Compound  Symmetry  Case  Theory  Remark  Result  observed
Cr6GaBi  P-6m2  -  DFT (PBE)  -  density 8.790 g/cm³; mean distance to the nearest neighbour 2.485 Å; lattice constant a 5.508 Å; lattice constant c 4.248 Å; mean distance from the Cr site to its 12 nearest neighbours 2.687 Å  -
ZnCd2S2Se  P3m1  -  DFT (PBE)  -  computed smallest direct gap 1.020 eV  -
Pd8In3Bi  P-6m2  with the lattice vectors of Ni8In3Bi  DFT (PBE)  -  mean distance to the nearest neighbour 2.554 Å; mean distance from the Pd site to its first shell of neighbours 2.774 Å  -
MoNbAl6  C2/m  at 8 GPa  DFT-LDA  -  density of states within about 0.2 eV of the Fermi level 0.407 states/eV per atom  -
RbBiO3  Pm-3m  -  BLYP  -  volume 17.9 Å³ per atom  -
Na3CuO3  P42/mnm  -  DFT (PBEsol)  doubtful  mean electron mass 2.83 electron masses  -
CsGeBrI2  P4/mmm  with the lattice vectors of CsGeClI2  rev-vdW-DF2  -  lowest optical phonon at the zone centre (negative if imaginary) -101.5 cm⁻¹  -
Sr4Fe2In2O9  Fmmm  -  r2SCAN meta-GGA  -  net moment 0.00 μB per atom  -
ZrSi2  Fddd  -  CHGNet 0.3.0 (machine-learned potential)  without LO-TO splitting  top optical phonon 297 cm⁻¹  -
BaLa2Zr  P-6m2  -  DFT (PBE)  doubtful  mean Fermi velocity 2.413 10⁵ m/s  -
GaBN2  R3m  -  DFT-LDA  -  volume 8.4 Å³ per atom  -
CdCo3O4  P3m1  -  PET-OMat-S (machine-learned potential)  without LO-TO splitting  top optical phonon 535 cm⁻¹  -
h-ScN  P63/mmc  -  PET-OMat-S (machine-learned potential)  -  volume 13.6 Å³ per atom  ScN (Fm-3m): volume 10.94 Å³/atom (diffraction)
MoSSe  -  2D form, in-plane strain: -3%, biaxial  GFN1-xTB (tight binding)  -  computed smallest direct gap 1.749 eV  -
Ba2RuSnO6  C2/m  on the lattice of Sr2RuSnO6  DFT (PBEsol)  -  net moment 0.20 μB per atom  -
Co4Al3B2  P4/mmm  -  DFT (PBE)  -  energy of formation -0.44 eV per atom  -
Sb4S3Se3  P2/m  -  PBE+D3(BJ)  -  volume 25.5 Å³ per atom  -
half-Heusler LuNiBi  F-43m  -  DFT (PBE)  -  bulk modulus 81 GPa  -
Ga2AlAs3  I-4m2  -  r2SCAN meta-GGA  -  mean electron mass 0.08 electron masses  -
Ru2Co2PtSi10  R3m  -  MACE-MPA-0 (machine-learned potential)  -  lowest optical phonon at the zone centre (negative if imaginary) 38.20 cm⁻¹  -
LaI2  -  2D form, in-plane strain: +1.6%, biaxial  PBE+D3  -  density of states within about 0.2 eV of the Fermi level 0.438 states/eV per atom; energy relative to the unstrained cell 5.197 meV/atom; mean in-plane stress, positive in tension 1.003 N/m  -
HgZn3S2Se2  Amm2  +1% (010) biaxial strain  MACE-MPA-0+D3(BJ) (machine-learned potential)  -  volume 22.9 Å³ per atom  -
HgTe  P3221  -  PW91  -  hole mass (harmonic mean over directions) 0.633 m_e  HgTe (F-43m): hole mass 0.5 m_e (density-of-states)
InGaTe2  I222  -  DFT (PBE)  -  lattice constant a 6.985 Å; lattice constant b 8.372 Å; lattice constant c 8.459 Å; density 5.904 g/cm³; mean distance to the nearest neighbour 2.906 Å  -